Simulation summary

Calculations on AlBO$_3$ (space group #182) with r²SCAN yield a bulk modulus of 218 GPa. In experiments on AlBO3 (R-3c), the bulk modulus is 207.2 GPa (synchrotron powder XRD in a diamond anvil cell at room temperature). Calculations on FeMnBa$_2$O$_6$ (space group #123) with r²SCAN yield a total magnetic moment per atom of 0.70 μ_B/atom. With r²SCAN, we obtain for VFeF$_6$ (space group #148) a formation energy from the elements of -2.93 eV/atom. With r²SCAN, we obtain for Co$_2$LaSi$_3$ (space group #63) a rigidity modulus of 82 GPa and an elastic modulus of 210 GPa. With optB86b-vdW, we obtain for Ge$_5$Sb$_2$Te$_5$ (space group #156) a calculated VBM–CBM gap of 0.26 eV. Calculations on orthorhombic perovskite CoDyO$_3$ with r²SCAN yield a crystallographic density D$_x$ of 8.80 g cm⁻³ and an E$_{compound}$ − E$_{competing}$ phases of -25 meV per atom. Calculations on U$_2$CeO$_6$ (space group #164) with r2SCAN+U yield a formation energy from the elements of -3.73 eV/atom. Calculations on KF$_3$ (space group #204) with GGA-PBE yield a formation energy from the elements of -1.25 eV/atom. With r2SCAN+U, we obtain for MnCa$_2$O$_3$ (space group #15) a total magnetic moment per atom of 0.00 μ_B/atom. Calculations on CoNiO$_4$ (space group #10) with r2SCAN+U yield a total magnetic moment per atom of 0.00 μ_B/atom. With r2SCAN+D3, we obtain for α-NaOH (space group Cmcm) a crystallographic density D$_x$ of 2.19 g cm⁻³ and an E$_{compound}$ − E$_{competing}$ phases of 14 meV per atom. Experiment gives it a density of 2.03 g/cm³. With r2SCAN+U+rVV10, we obtain for W$_2$Br$_3$Cl$_3$ (space group #51) a crystallographic density D$_x$ of 5.36 g cm⁻³ and an E$_{compound}$ − E$_{competing}$ phases of 23 meV per atom. Calculations on CdKP (space group #187) with HSE06 yield a calculated VBM–CBM gap of 0.86 eV. Calculations on TaTlO$_4$ (space group #30) with HSE06 yield a calculated smallest direct band-gap energy E$_g$,dir of 3.35 eV, a crystallographic density D$_x$ of 9.79 g cm⁻³ and an E$_{compound}$ − E$_{competing}$ phases of 32 meV per atom. Calculations on Zn$_8$ClO$_{49}$N$_{15}$ (space group #146) with r2SCAN+rVV10 yield a formation energy from the elements of -0.59 eV/atom. Calculations on LaCF (space group #12) with r2SCAN+rVV10 yield a total magnetic moment per atom of 0.00 μ_B/atom. With HSE06, we obtain for LaPb$_2$F$_7$ (space group #156) a total magnetic moment per atom of 0.00 μ_B/atom. With HSE06, we obtain for AlIn$_2$NaF$_6$ (space group #225) a calculated VBM–CBM gap of 4.13 eV. Calculations on AlFeBaO$_4$ (space group #173) with r2SCAN+U+rVV10 yield a calculated VBM–CBM gap of 3.60 eV. Calculations on TlAgP2S6 (space group C2) with r2SCAN+rVV10 yield an atomic volume of 22.2 Å³/atom. Calculations on V$_4$Si$_2$O$_{11}$ (space group #1) with PET-OMat, harmonic (on a structure that the potential relaxed and DFT didn't) yield a minimum optical mode frequency at Γ from a machine-learning force field (MLFF, imaginary modes negative) of 125 cm-1, a maximum phonon frequency at Γ from a machine-learned interatomic potential (no NAC) of 883 cm-1, a phonon ω$_{min}$ over cell-doubling q (ML potential, < 0 if imaginary) of 72 cm-1, a frequency of the most unstable phonon mode with a machine-learned interatomic potential (negative, or 0 if all modes are stable) of 0 cm-1, a highest phonon wavenumber calculated with a machine-learning force field of 968 cm-1 and an average phonon frequency from a machine-learning interatomic potential of 432 cm-1. Calculations on GdHfN2 (space group R-3m) with GGA-PBE yield a bulk modulus of 202 GPa. Calculations on D019 AlNi$_3$ with r²SCAN yield a crystallographic density D$_x$ of 7.67 g cm⁻³, a cohesive energy of 4.79 eV/atom and a DOS(E$_F$) of 0.69 per eV per atom. Experimentally, AlNi3 (L1_2, Pm-3m) has a cohesive energy of 4.62 eV per atom. Experimentally, AlNi3 (Pm-3m) has a density of 7.5 g/cm³. Calculations on CsSb (space group #19) with r2SCAN+D3 yield a crystallographic density D$_x$ of 4.53 g cm⁻³ and an E$_{compound}$ − E$_{competing}$ phases of -43 meV per atom. As measured, it has a density of 4.58 g/cm³ (X-ray). With r²SCAN, we obtain for Li4SiS4 (space group P42/nmc) an atomic volume of 19.3 Å³/atom. With HSE06, we obtain for YAlF6 (space group Imma) a calculated VBM–CBM gap of 9.51 eV. Calculations on InLaBa$_2$O$_5$ (space group #111) with HSE06 yield a calculated VBM–CBM gap of 2.92 eV. Calculations on ZrAg$_2$Se$_3$ (space group #12) with r²SCAN yield a formation energy from the elements of -0.77 eV/atom. Calculations on VOBr (space group #166) with r2SCAN+U yield an atomic volume of 16.7 Å³/atom. As measured, VOBr (Pmmn) has a volume of 17.92 Å³/atom (diffraction). Calculations on β-AlLiH$_4$ with r²SCAN yield a crystallographic density D$_x$ of 1.18 g cm⁻³, an E$_{compound}$ − E$_{competing}$ phases of 27 meV per atom and a cohesive energy of 2.61 eV/atom. Experiment gives AlLiH4 (P21/c) a density of 0.917 g/cm³ (relative density) and a cohesive energy of 1472.7 kJ/mol (standard enthalpy of atomisation at 298 K). With r2SCAN+rVV10, we obtain for NbAgI$_6$ (space group #163) a crystallographic density D$_x$ of 5.70 g cm⁻³, an E$_{compound}$ − E$_{competing}$ phases of 24 meV per atom and a cohesive energy of 2.77 eV/atom. Calculations on SnHgTl$_2$S$_4$ (space group #121) with a fit to the RPA's screening (on r2SCAN's bands) yield an inverse screening length μ of 1.23 Å⁻¹.